Simulation summary

CCr₂Ge₂Th [P4/mmm, No. 123] by r²SCAN → bulk modulus 135 GPa
SeSiY₂ [I4₁/amd, No. 141] by r²SCAN → bulk modulus 73 GPa
Ag₂KPS₄ [I4̄2m, No. 121] by r²SCAN → bulk modulus 42 GPa
CdPd₅S [P4/mmm, No. 123] by r²SCAN → bulk modulus 154 GPa
ilmenite-type GeMgO₃ [R3̄, No. 148] by r2SCAN+rVV10 → bulk modulus 192 GPa [experiment: bulk modulus 195 GPa (ilmenite)]
La3CoO7 [Cmcm] by r²SCAN → bulk modulus 117 GPa
CdSTe₄Zn₄ [I4̄, No. 82] by r²SCAN → bulk modulus 52 GPa
double perovskite CdO₆Sr₂Te by r²SCAN → bulk modulus 129 GPa
GeRh₅Si₂ [P2/m, No. 10] by r²SCAN → bulk modulus 201 GPa
BiSb₃Te₃ [R3̄m, No. 166] by r2SCAN+D4 → bulk modulus 31 GPa
LaSc3Te6 [P21/c] by r2SCAN+rVV10 → bulk modulus 50 GPa
NaCaBi [P4/nmm] by r2SCAN+rVV10 → bulk modulus 19 GPa
CdCu₂S₄Si [Pc, No. 7] by r2SCAN+rVV10 → bulk modulus 82 GPa
Rh₂SiZn [Fm3̄m, No. 225] by r²SCAN → bulk modulus 233 GPa
FeHfSi [Pnma, No. 62] by r²SCAN → bulk modulus 165 GPa
K2Ge2O5 [Cc] by r2SCAN+rVV10 → bulk modulus 37 GPa
AsBiCd₂O₆ [Cmc2₁, No. 36] by GGA-PBEsol → bulk modulus 99 GPa
Fe3Al3Si2 [P-1] by r²SCAN → bulk modulus 149 GPa
NiPb [P63/mmc] by r²SCAN → bulk modulus 102 GPa
Mn₂O₁₆P₅ [P2/c, No. 13] by r²SCAN → bulk modulus 50 GPa
AlCrGa₁₄O₂₄ [P1, No. 1] by r²SCAN → bulk modulus 184 GPa
CaIr₂Zr₂ [I4/mmm, No. 139] by r²SCAN → bulk modulus 97 GPa
Mg3Pt [P63cm] by r²SCAN → bulk modulus 76 GPa
Cu₁₆Ni₄₇Sn [I4/mmm, No. 139] by r²SCAN → bulk modulus 202 GPa
LaNi₉Si₂ [I4₁/amd, No. 141] by r²SCAN → bulk modulus 179 GPa
BN [F-43m] by r2SCAN+rVV10 → bulk modulus 395 GPa [experiment: bulk modulus 377 GPa (c-BN)]
B₃CsO₅ [P2₁2₁2₁, No. 19] by r²SCAN → bulk modulus 27 GPa
AlK₂LiP₂ [Ibam, No. 72] by r2SCAN+rVV10 → bulk modulus 34 GPa
CeHf₇O₁₆ [P1̄, No. 2] by r²SCAN → bulk modulus 207 GPa
B₆La₃Ru₈ [Fmmm, No. 69] by GGA-PBEsol → bulk modulus 204 GPa
RbAu2Bi4 [P42/mnm] by r2SCAN+rVV10 → bulk modulus 53 GPa
Mn3Al2B2 [Cmmm] by r²SCAN → bulk modulus 118 GPa